Simulation summary

formula, symmetry, system, functional, V/N [Å^3/atom], observed
Ag18K4Te11, Fm-3m, -, r²SCAN+rVV10, 25, -
B4Ca3, Pmc21, no spin, DFT (r2SCAN), 19, -
TaSi, Pnma, no spin, DFT (r2SCAN), 15, -
CrFeGa6O12, C2/c, -, r²SCAN+U, 10, -
B4Fe3MnPd, P42mc, -, DFT (r2SCAN), 9, -
CaCd4O5, I4/m, -, DFT (r2SCAN), 13, -
K4Cu2(O2)(OH)6·10H2O, P-1, -, r²SCAN+rVV10, 10, -
Ge3MoN3, P-3m1, -, DFT (r2SCAN), 13, -
Hf2O5Sn, P21/c, -, r²SCAN+rVV10, 13, -
H4MnV, R-3m, -, DFT (r2SCAN), 7, -
Ca3N3Tl, P4/mmm, -, DFT (r2SCAN), 17, -
AuCuGe, Pmm2, -, DFT (r2SCAN), 17, -
V2WO7, P21/c, -, r²SCAN+U+rVV10, 11, -
HfO6RuZn, Pbcn, -, r²SCAN+rVV10, 11, -
BCoNi, Ima2, -, DFT (r2SCAN), 9, -
Ca5GeP2, P21/m, -, DFT (r2SCAN), 27, -
PbSr, Cmcm, -, DFT (r2SCAN), 37, volume = 35.66 Å³/atom (diffraction)
LiMn2Al, Fm-3m, -, DFT (r2SCAN), 15, -
inverse spinel Ga2MgO4, Imma, -, DFT (r2SCAN), 10, -
hexagonal MnO3Sr, P63/mmc, -, r²SCANh, 12, volume = 11.64 Å³/atom (diffraction)
O6SiW2, Cm, -, DFT (r2SCAN), 12, -
NTi9, P-3m1, -, DFT (r2SCAN), 16, -
CoGeSn, P21, -, DFT (r2SCAN), 21, -
BaSr2MoSe6, Pca21, -, DFT (r2SCAN), 29, -